Calculated properties

beta-Ba₂TiO₄, Sm_Ba center, site 4e at 0.03 -0.0 0.3, in the growth that favours it most by r²SCAN with HSE06 band edges -> defect formation energy at mid-gap -0.61 eV
BaZrO3 (R-3c), Nb on Zr's site by r²SCAN with HSE06 band edges (remark: further charges may be stable) -> ZPL (h⁺ capture at q = 0) 3.85 eV, Franck-Condon shift dFC for capture of a hole by a center of charge 0 0.94 eV, mean phonon energy of the q → q + 1 hole-capture transition with q = 0 82 meV, lower-bound Huang-Rhys factor for capture of a hole by the defect with charge 0 11.5, crossing-point barrier for nonradiative multiphonon hole capture by the center in charge state 0 2.23 eV, photoluminescence peak energy for radiative recombination of a valence-band hole with the defect in charge state 0 2.90 eV
shannonite (Pb₂O(CO₃)), V_C⁰ center, C-rich by r2SCAN -> E_f (unrelaxed) 9.67 eV
Sr2Mg2As3 (C2/m) by r²SCAN + SOC (remark: The undoped crystal's own electrons and holes change the coefficient by 10 μV/K or more up to 10¹⁸ per cm³ at 600 K and up to 10¹⁹ at 900 K, and the second set's often at heavier doping and lower temperature too. Those values hang on the gap, and on giving electrons and holes the same relaxation time. r2SCAN usually makes a gap too narrow. HSE06 gives these bands a gap of 1.00 eV) -> thermoelectric power of the undoped crystal at room temperature -11 μV/K
CsIrP (P4/nmm) by r²SCAN+rVV10 -> electric field gradient Vzz at Cs -9.40 ×10²¹ V/m², cesium electric field gradient (EFG) asymmetry parameter 0.00, magnitude of the Cs quadrupole coupling constant 0.780 MHz, frequency of the uppermost Cs NQR line 0.167 MHz, electric field gradient Vzz at Ir 6.56 ×10²¹ V/m², iridium electric field gradient (EFG) asymmetry parameter 0.00
Pb₅ZrTi₄O₁₅ (#35) by r2SCAN -> electron polaron effective mass 2.8 mₑ
CuZn₂AlTe₄ (#121) by GW (G0W0@r²SCAN) -> calculated minimum vertical gap between the valence and conduction bands 2.48 eV, calculated band gap in the presence of spin-orbit coupling 2.30 eV, calculated smallest direct gap including spin–orbit coupling (SOC) 2.30 eV
K6Si2O7 (P21/c), holes by HSE06 + SOC (remark: The holes are so heavy that they may hop rather than move in bands, which the calculation assumes) -> maximum S²σ/τ at room temperature 6.1 ×10¹⁰ W/(m K² s), maximum S²σ/τ at 600 K 5.0 ×10¹⁰ W/(m K² s), maximum S²σ/τ at 900 K 4.0 ×10¹⁰ W/(m K² s)
CoIr₃ (#12) by r²SCAN + SOC -> local orbital moment on Co with [0.33 0 1] as the spin quantisation axis 0.068 μ_B, local orbital moment on Co with [1 0 −0.96] as the spin quantisation axis 0.066 μ_B
Ca5AuPb4 (P4/mmm) by r2SCAN -> electric field gradient Vzz at Au 10.3 ×10²¹ V/m², gold electric field gradient (EFG) asymmetry parameter 0.00, magnitude of the Au quadrupole coupling constant 136 MHz, frequency of the uppermost Au NQR line 68.0 MHz
Cd₄OS₃ (#31), vanadium substituting for Cd, site 2a at 0 0.82 0.45, in the growth that favours it most by r²SCAN with HSE06 band edges (remark: further charges may be stable) -> formation energy in the +3 charge state with the Fermi level at the valence band maximum -0.65 eV, formation energy in the +2 charge state with the Fermi level at the valence band maximum -0.29 eV
KPbMnBr6 (P-31c) by r²SCAN+U+rVV10 shifted to the HSE06 gap -> energy at which direct absorption first reaches 10 per micrometre 2.67 eV
double perovskite La₂CoFeO₆ (#14) by r²SCAN+U shifted to the HSE06 gap -> index of refraction at 589 nm for light polarized perpendicular to the ab-plane 2.46, index of refraction along b at a wavelength of 589 nm 2.46, refractive index n along [100] at λ = 589 nm 2.49
UPd2Al3 (P6/mmm) by r2SCAN -> G-modulus 74.0 GPa, E 185 GPa, Poisson ratio (ν) 0.25, bulk modulus 125 GPa, universal anisotropy index (5G_V/GR + KV/KR − 6) 0.04, K/G 1.69; vs observed: bulk modulus = 159 GPa (powder, 295 K, synchrotron XRD in diamond anvil cell)
ScAs₃O₉ (#9) by r2SCAN -> Sc RMS displacement per axis at 298 K 0.087 Å, As RMS displacement per axis at 298 K 0.087 Å, O RMS displacement per axis at 298 K 0.120 Å
Hf₄RhAu (#123) by r2SCAN -> electric field gradient Vzz at Au -21.3 ×10²¹ V/m², gold electric field gradient (EFG) asymmetry parameter 0.00, magnitude of the Au quadrupole coupling constant 282 MHz, frequency of the uppermost Au NQR line 141 MHz
Ge₃As₂P (#12) by r²SCAN + SOC (remark: The undoped crystal's own electrons and holes change the coefficient by 10 μV/K or more up to 10¹⁸ per cm³ at 600 K and up to 10¹⁹ at 900 K, and the second set's often at heavier doping and lower temperature too. Those values hang on the gap, and on giving electrons and holes the same relaxation time. r2SCAN usually makes a gap too narrow. HSE06 gives these bands a gap of 0.98 eV) -> intrinsic carrier concentration ni at room temperature 4.2e+13 cm⁻³
amorphous Co89P11 by r2SCAN (remark: a learned potential made the glass) -> E 143.437 GPa
Pt₂NiIn (#123) by r²SCAN + SOC -> orbital moment μL of Pt for spins parallel to the c axis 0.031 μ_B, orbital magnetic moment of nickel with spins along the a axis 0.004 μ_B
LaGdV₂O₈ (#119) by r²SCAN + SOC -> magnetic anisotropy constant K 0.057 MJ/m³, MAE 0.061 meV per magnetic atom
BaAgAuGa₂ (#44) by r2SCAN -> silver electric field gradient (EFG) asymmetry parameter 0.27
SrIrSn₂ (#11) by r2SCAN -> magnitude of the Ir quadrupole coupling constant 81.4 MHz, frequency of the uppermost Ir NQR line 45.4 MHz
Cs2RbCu2Br6 (P-1) by r²SCAN+U+rVV10 -> n(Cs 5p) per atom summed over filled states 6.0, occupied Cs 5p band centre relative to the VBM -7.36 eV, n(Rb 4p) per atom summed over filled states 6.0, occupied Rb 4p band centre relative to the VBM -10.04 eV, n(Cu 3d) per atom summed over filled states 9.7, occupied Cu 3d band centre relative to the VBM -2.45 eV
VNi₄Ga₃ (#123) by r2SCAN -> Néel temperature TN 140 K, spin-wave bandwidth 115 meV